Measurements on unstrained GeS (Pnma) find a smallest direct gap of 1.6 eV (single crystal, room-temperature absorption). HSE12s predicts that GeS (space group P3m1) (+1% isotropic strain within the (0001) plane) has a calculated smallest direct gap of 2.186 eV. TASK gives Al$_3$PSb$_2$ (space group Imm2) (+3% isotropic strain within the (001) plane) a calculated smallest direct gap of 1.851 eV. HSE03 gives Fr2AgGaF6 (space group Fm-3m) (+1.5% biaxial strain in the (111) plane, other dimensions held) a calculated smallest direct gap of 4.582 eV, an energy relative to the unstrained cell of 2.231 meV/atom and a mean in-plane stress, positive in tension of 1.265 GPa. TASK gives Al$_3$PAsSb (space group Cm) (at a pressure of 0.5 GPa) a calculated smallest direct gap of 1.692 eV. HSE06 gives Sc2ZnO4 (space group R3m) (at 8 GPa) a calculated smallest direct gap of 4.914 eV. GLLB-SC gives Mg$_2$SeTe (space group R$\bar{3}$m) a calculated smallest direct gap of 2.672 eV. PBEsol+D3 predicts that MgPb2S2Se (space group I4/mmm) (at 8 GPa) has a calculated smallest direct gap of 0.882 eV. DD-r2SCANH predicts that CsScCdF6 (space group P312) has a calculated smallest direct gap of 11.11 eV. rev-vdW-DF2 predicts that AgNCO (space group P2$_1$/m) has a calculated smallest direct gap of 3.231 eV. r2SCAN predicts that GaAl2P2Sb (space group I-4m2) (+2% biaxial strain in the (001) plane) has a calculated smallest direct gap of 1.245 eV. Experiment gives LiInS2 (Pna21) a band gap of 3.56 eV (298 K). HSEsol gives LiInS2 (space group P3m1) a calculated smallest direct gap of 3.524 eV and a hole mass (harmonic mean over directions) of 0.608 m_e. RS-DDH predicts that CaB$_2$SiO$_6$ (space group R$\bar{3}$) (-1% isotropic strain within the (11$\bar{2}$0) plane) has a calculated smallest direct gap of 9.503 eV. OFR2 gives BiPO4 (space group Cmcm) a calculated smallest direct gap of 4.125 eV. HSE12 gives Sn$_2$ZrS$_4$Se$_2$ (space group P3m1) a calculated smallest direct gap of 2.295 eV. TASK predicts that Ba$_2$AuP (space group Fm$\bar{3}$m) has a calculated smallest direct gap of 1.775 eV. PBEsol predicts that YScAl$_2$N$_4$ (space group C2/m) (+3% isotropic strain within the (001) plane) has a calculated smallest direct gap of 1.444 eV. LC-ωPBE gives K$_3$VO$_4$ (space group I$\bar{4}$2m) (+2% isotropic strain within the (001) plane) a calculated smallest direct gap of 10.69 eV. HSE12s gives Al$_3$P$_2$As (space group Imm2) a calculated smallest direct gap of 2.251 eV. DD-r2SCANH+SOC gives K6O2Se (space group P-31m) a calculated smallest direct gap of 3.318 eV. HSE06+D3(BJ) predicts that In2GaTeSe2 (space group P3m1) (-0.8% uniaxial strain along [11-20]) has a calculated smallest direct gap of 0.809 eV. r2SCAN gives O8P2SrTi (space group C2/m) (on the lattice of SrHfP2O8) a calculated smallest direct gap of 2.884 eV. DD-r2SCANH gives SiHF$_3$ (space group Cmc2$_1$) (at a pressure of 6 GPa) a calculated smallest direct gap of 13.59 eV. r2SCAN gives Ge$_3$TiO$_8$ (space group Pmmm) a calculated smallest direct gap of 1.794 eV. HSE06 gives LaThN$_2$I (space group P2$_1$/m) a calculated smallest direct gap of 3.401 eV. PBEsol+SOC gives KAg3SnSe4 (space group P-43m) a calculated smallest direct gap of 0.903 eV. HSE06 predicts that MnAlSn (space group Pnma) has a calculated smallest direct gap of 1.913 eV. r2SCANh gives KSbTe2 (space group R-3m) a calculated smallest direct gap of 1.810 eV. HSE06 predicts that Ga$_2$CS (space group I$\bar{4}$2d) has a calculated smallest direct gap of 2.545 eV. HSE06 gives Rb2Mg2PSb (space group P4mm) a calculated smallest direct gap of 1.767 eV. HISS predicts that Mo3WO12 (space group Cm) (-2.4% biaxial strain in the (001) plane) has a calculated smallest direct gap of 2.428 eV. Experiment gives BN (hexagonal (layered), P63/mmc) a smallest direct gap of 6.42 eV (film, 300 K, photocurrent excitation spectroscopy). HSE06 predicts that h-BN (space group P63/mmc) has a calculated smallest direct gap of 5.966 eV. CAM-B3LYP+SOC gives HgZn3Se2Te2 (space group R3m) (-1% uniaxial strain along [1-100]) a calculated smallest direct gap of 2.411 eV, an energy relative to the unstrained cell of 0.567 meV/atom and a uniaxial stress, positive in tension of -0.674 GPa.